Calculated properties

derived from HSE06, and from the study of self-trapping (r2SCAN, with the carrier's self-interaction removed), with any spin-orbit correction run on Na2Sr4(O2)5 (space group C2/c) finished: calculated conduction band minimum relative to the small hole polaron level, with any spin-orbit correction to Eg = 1.90 eV
r2SCAN run on Sr5Mg24Ge18 (space group Cmmm) finished: bulk modulus K = 52 GPa
r2SCAN run on TiW2Cd (space group P4/nmm) finished: shear modulus G = 85 GPa, modulus of elasticity = 215 GPa
the study of adsorption in the RPA (on RPBE's orbitals and structures) run on Mg2Ni2Zn(001) surface (space group I4/mmm), sites: 2 finished: random-phase approximation (RPA) energy of atop-bound H minus that at its lowest-energy alternative site = -0.24 eV, E_top − E_other for CO (RPA, most favorable other site) = 0.24 eV
r2SCAN run on wurtzite-derived ZnTiN2 finished: formation enthalpy = -1.06 eV atom⁻¹
r2SCAN+U run on ZnV3O8 (space group Ima2) finished: oxygen evolution overpotential η = 1.25 V, ΔG(OH* → O*) = 2.48 eV, ΔG(*OH) = 2.08 eV
HSE06 run on Ba4Al6O12Te (space group I-43m) finished: calculated direct band gap = 3.73 eV
r2SCAN+U run on MnFeSnSb2(PO4)6 (space group R3) finished: cell volume per atom = 12.8 Å3/atom
r2SCAN+rVV10 run on NaSc6RuI12 (space group P1) finished: cell volume per atom = 33.4 Å3/atom
r2SCAN run on cubic Laves phase ThMg2 finished: cell volume per atom = 26.1 Å3/atom; vs experiment: volume 26.23 Å³/atom (diffraction)
r2SCAN+rVV10 run on Gd2ZrO5 (space group Cmcm) finished: highest magnetic moment on any atom = 6.83 μ_B, saturation magnetization = 0.00 T, energy of the lowest non-ferromagnetic order relative to the ferromagnetic state = -4 meV per magnetic atom
r2SCAN run on Ni20GaSn2B6 (space group Fm-3m) finished: density = 8.83 g/cm3, formation energy ΔEcp relative to the most competing phases = -11 meV atom⁻¹, crystal binding energy relative to isolated atoms = 5.10 eV atom⁻¹, total DOS at the Fermi energy = 0.55 per eV per atom
r2SCAN+rVV10 run on KIn3Cl4 (space group R3m) finished: calculated Eg = 1.63 eV
r2SCAN run on Cu2WO4 (space group Cmc21) finished: formation enthalpy = -1.51 eV atom⁻¹
r2SCAN run on Sc2ZrCo (space group Pnma) finished: formation enthalpy = -0.13 eV atom⁻¹
r2SCAN+U run on SrNi2V2O8 (space group R-3) finished: bulk modulus K = 85 GPa